Computed values

compound & symmetry & system & observed & theory & volume [Å³/atom] \\
\hline
Ga₂Al₅P₄Bi₃ & R3m, No. 160 & - & - & DFT (PBEsol) & 25 \\
CsHF₂ & R3̄m, No. 166 & - & - & SCAN+rVV10 & 23 \\
TaSi & P2₁3, No. 198 & - & - & SCAN & 16 \\
Nb₂Tl & I4/mmm, No. 139 & - & - & MACE-MPA-0 (machine-learned potential) & 19 \\
Ba₂Ag₂PAs & Amm2, No. 38 & - & - & DFT (r2SCAN) & 27 \\
TiOsTe & F4̄3m, No. 216 & - & - & DFT (PBEsol) & 19 \\
CaMg₂Sb₂ & P3̄m1, No. 164 & under uniaxial strain of +0.5% in the [112̄0] direction & unstrained CaMg2Sb2 (P-3m1): volume 28.51 Å³/atom (diffraction) & DFT (PBEsol) & 28 \\
Al₄N₃As & Cm, No. 8 & - & - & HISS & 13 \\